DFT results

We ran PET-OMat-S (machine-learned potential) on β-beryllium oxide (at 5 GPa) and found that its mean lattice thermal conductivity at 300 K is 217.2 W/(m K), its lattice thermal conductivity across the c axis at 300 K is 170.9 W/(m K), its lattice thermal conductivity along the c axis at 300 K is 309.9 W/(m K) and its mean lattice thermal conductivity at 300 K with a single isotope of each element is 219.3 W/(m K). Experiment gives BeO (P63mc) at ambient pressure a thermal conductivity of 370 W/(m K) (300 K) and a thermal conductivity of 260 W/(m K) (ceramic, 293 K). Experiment gives BeO (bromellite, P63mc) at ambient pressure a thermal conductivity of 370 W/(m K) (in the basal plane).